First-principles data

Q: What does r2SCAN+D3 give for cerium monosilicide (space group Pnma)?
A: The formation energy is -0.73 eV/atom.

Task: estimate the r2SCAN, under hydrostatic pressure result for MnWO4 (space group P2/c).
Answer: bulk modulus 138 GPa
When it is measured, the bulk modulus is 131 GPa (single crystal, high-pressure single-crystal diffraction of Macavei and Schulz).

Task: estimate the rev-vdW-DF2 result for antifluorite sodium telluride.
Answer: lattice constant a 7.282 Å
Measurements on Na2Te (Fm-3m) find a = 7.31 Å (fluorite, X-ray diffraction).

Q: What does r2SCANh give for pyrite-type manganese diselenide?
A: The formation energy is -0.73 eV/atom.
In the lab, it shows a formation enthalpy of -180.5 kJ/mol (298 K).